crystal; symmetry; system; functional; result; expt.
(13-5) C6 Nb7 surface; C2/m, monoclinic; -; DFT (r2SCAN); E_vac − EF 3.6 eV; -
(110) zinc-blende CdS surface; -; -; r²SCAN+rVV10; ionisation energy 6.3 eV; CdS (phase not stated): ionisation energy 6.7 eV (single crystal, (110) face, 1x1 surface)
Ge1 Ni3 Sn1; Pnma, orthorhombic; -; DFT (r2SCAN); average volume per atom 14 A^3/atom; -
O16 Rb1 Sc3 Ta2 W2; P2/c, monoclinic; -; hybrid DFT (HSE06); ΔHf -2.9 eV/atom; -
ordered HfGa0.5Al0.5; Amm2, orthorhombic; -; DFT (r2SCAN); bulk modulus B0 128 GPa; -
H2 S2 Zn1; Fdd2, orthorhombic; -; hybrid DFT (HSE06); net magnetic moment μ 0.0 Bohr magnetons per atom; -
Bi2 C6 In3 Ta1 Zr6; P-3m1, trigonal; -; r²SCAN+rVV10; ΔHf -0.7 eV/atom; -
Bi1 Br2 Ca1 F1 O1; P4/nmm, tetragonal; -; DFT (r2SCAN); "theoretical density 5.75 g/cm³; formation energy ΔEcp relative to the most competing phases 2 meV atom⁻¹; cohesion energy 4.05 eV/atom"; -
(110) Br4 K2 Sr1 surface; Pbam, orthorhombic; -; DFT (r2SCAN); ionisation energy 5.9 eV; -
Ca2 Ru2 Sc1; I4/mmm, tetragonal; -; DFT (r2SCAN); average volume per atom 22 A^3/atom; -
Eu1 Hg7 S8 Se8 Zn8; R3m, rhombohedral; -; r²SCAN+rVV10; average volume per atom 24 A^3/atom; -
Nd1 Ni4 Si1; Cmmm, orthorhombic; -; DFT (r2SCAN); average volume per atom 14 A^3/atom; -
CsAl3Sb2Te2; P42/mmc; -; hybrid DFT (HSE06); "calculated direct band gap 1.74 eV; calculated fundamental gap including spin–orbit effects 1.55 eV"; -
H6 Mg1 S14 Sc8 Se2; C2, monoclinic; -; DFT (r2SCAN); calculated bandgap 2.0 eV; -
C6 Cs1; R-3m, rhombohedral; -; r²SCAN+rVV10; net magnetic moment μ 0.0 Bohr magnetons per atom; -
(110) ordered In1.5Ga13.5RhO24 surface; P1, triclinic; -; DFT (r2SCAN); surface energy per unit area 0.7 J m⁻²; -
Be8 Ga1 Te12 Zn3; P1, triclinic; -; r²SCANh; calculated bandgap 1.2 eV; -
O6 Sc1 Y3; Ia-3, cubic; -; DFT (r2SCAN); "theoretical density 4.79 g/cm³; formation energy ΔEcp relative to the most competing phases 29 meV atom⁻¹; cohesion energy 7.19 eV/atom"; -
(100) Cu2 O3 Si1 surface; C2/c, monoclinic; -; DFT (r2SCAN); ionisation energy 5.2 eV; -
LiCuAl2Se4; Pc; (010) surface; band alignment (HSE06, as a correction to r²SCAN+rVV10); "HSE06 driving force for photocatalytic H₂ evolution at pH 7 0.74 eV; HSE06 driving force for water oxidation at pH 7 1.13 eV; lower of the HER and OER driving forces at pH 7 for the most stable facet (HSE06) 0.74 eV"; -
CoZn; P4/mmm; -; DFT (r2SCAN); average volume per atom 12 A^3/atom; -
Co8 Pt3; C2/m, monoclinic; -; DFT (r2SCAN); "theoretical density 13.06 g/cm³; formation energy ΔEcp relative to the most competing phases 54 meV atom⁻¹; cohesion energy 5.05 eV/atom; DOS at EF 0.79 per eV per atom"; -
Cu1 K1 S1 Se3 Ti1 Zn1; P1, triclinic; -; hybrid DFT (HSE06); calculated direct band gap 2.73 eV; -
Mo13 Pd1 S26; P-3, trigonal; -; HSE06+D3; ΔHf -0.9 eV/atom; -
K3VO4; Pnma; -; DFT (r2SCAN); "shear modulus G 11 GPa; modulus of elasticity in tension 29 GPa"; -
(1-11) La3 O24 Ru4 Sr5 Ta4 surface; P1, triclinic; -; DFT (r2SCAN); surface energy per unit area 1.3 J m⁻²; -
As1 P1 Pt1; P213, cubic; -; DFT (r2SCAN); "theoretical density 9.91 g/cm³; formation energy ΔEcp relative to the most competing phases 17 meV atom⁻¹; cohesion energy 4.65 eV/atom"; -
ScGaW3O12; P213; -; DFT-PBEsol; "theoretical density 4.63 g/cm³; formation energy ΔEcp relative to the most competing phases 42 meV atom⁻¹"; -
half-Heusler ScRhTe; -; -; DFT (r2SCAN); average volume per atom 21 A^3/atom; -
RbSc3Zr2N6; P-3m1; -; DFT (r2SCAN); "theoretical density 5.16 g/cm³; formation energy ΔEcp relative to the most competing phases 9 meV atom⁻¹; cohesion energy 6.24 eV/atom"; -
Nb5 Sb1 Se3; Cm, monoclinic; -; r²SCAN+rVV10; average volume per atom 19 A^3/atom; -
ferroelectric LiNbO3; R3c, rhombohedral; -; hybrid DFT (HSE06); "calculated direct band gap 5.10 eV; calculated fundamental gap including spin–orbit effects 4.99 eV"; smallest direct gap 4.12 eV (optical absorption), optical gap 3.78 eV